Simulation summary

We ran r²SCAN on hexagonal Ru5Pt (space group P-6m2) and found that its V/N is 13.8 Å³ per atom.
We ran r2SCAN+D3(BJ) on monoclinic gallium(II) sulfide (space group C2/m) and found that its V/N is 21.6 Å³ per atom. In the lab, GaS (P63/mmc) shows a volume of 21.57 Å³/atom (diffraction).
When CaHfV2O8 (space group I-4m2) is calculated with GGA-PBEsol, the V/N is 12.3 Å³ per atom.
When cubic Mo4CoGaS8 (space group F-43m) is calculated with PET-OMat-S (machine-learned potential), the V/N is 17.4 Å³ per atom.
We ran MEAM (force field) on tetragonal TiPt8 (space group I4/mmm) and found that its V/N is 15.2 Å³ per atom. When it is measured, the volume is 14.96 Å³/atom (diffraction).
We ran PET-OMat-S (machine-learned potential) on hexagonal Sc2Fe3Al (space group P63/mmc) and found that its V/N is 14.8 Å³ per atom.
We ran r²SCAN on rhombohedral calcium metagermanate (space group R-3) and found that its V/N is 11.7 Å³ per atom. When CaGeO3 (Pnma) is measured, the volume is 10.32 Å³/atom (diffraction).
When tetragonal NaTaN2 (space group I-42d) is calculated with HSE12s, the V/N is 15.6 Å³ per atom.
We ran r²SCAN on tetragonal Ti2TaSi2 (space group P4/mbm) and found that its V/N is 15.2 Å³ per atom.
We ran GGA-PBEsol on tetragonal CaPt2AlSi (space group P4/nmm) and found that its V/N is 17.7 Å³ per atom.
When orthorhombic NbFeP (space group Pnma) is calculated with mBEEF, the V/N is 12.3 Å³ per atom.
We ran r²SCAN on Nb4AlC2P (space group P-6m2) and found that its V/N is 14.2 Å³ per atom.
When tetragonal V2Pt3Zn (space group P4/mmm) is calculated with r²SCAN, the V/N is 14.1 Å³ per atom.
When monoclinic Hf3Pt2Se10 (space group C2/m) is calculated with rev-vdW-DF2, the V/N is 24.0 Å³ per atom.
When rhombohedral MgLuAlO4 (space group R3m) is calculated with r²SCAN, the V/N is 11.5 Å³ per atom.
When rhombohedral VRuTe3 (space group R-3) is calculated with BEEF-vdW, the V/N is 24.1 Å³ per atom.